First-principles data

At the PBEsol level, orthorhombic lead fluoride (biaxial ε∥ = -0.5%, (010) plane) shows an ε(0) of 37.7. As measured, unstrained PbF2 (phase not stated) has a static permittivity of 26.3 (298 K). At the r2SCAN level, AlN (aluminum nitride) (F-43m, cubic) shows an ε(0) of 8.0. In experiments on AlN (F-43m), the static permittivity is 8.07 (film, from the ellipsometric dielectric function). According to PBE, F8PdPt (C2, monoclinic) (remark: doubtful) has an ε(0) of 7.4. According to PBEsol, GaLiMo2O8 (P-1, triclinic) (-3.6% (010) biaxial strain, out-of-plane dimension fixed) has an ε(0) of 10.7. At the PBEsol level, AlBN2 (P3m1, trigonal) (biaxial ε∥ = +1.5%, (0001) plane) shows an ε(0) of 11.0. At the PBEsol level, GeO8Si2Sn (Immm, orthorhombic) (at a pressure of 9 GPa) shows an ε(0) of 12.5. According to PBE, K4P2Zn (R-3m, rhombohedral) (remark: doubtful) has an ε(0) of 8.8. At the r2SCAN level, CuLiS (P63/mmc, hexagonal) shows an ε(0) of 37.5. According to r2SCAN, AlInN6Sc4 (C2/m, monoclinic) (+1% [001] uniaxial strain) has an ε(0) of 44.9. At the PBE level, h-magnesium oxide (biaxial ε∥ = -2.4%, (11-20) plane) shows an ε(0) of 6.7. When unstrained MgO (phase not stated) is measured, the static permittivity is 9.9 (77 K, microwave). At the PBE level, ordered ZnS0.5Se0.5 (P3m1, trigonal) (biaxial ε∥ = +3%, (0001) plane) shows an ε(0) of 10.8. At the PBEsol level, AlCdInO4 (R3m, rhombohedral) (constrained to the InAlZnO4 lattice) shows an ε(0) of 9.3.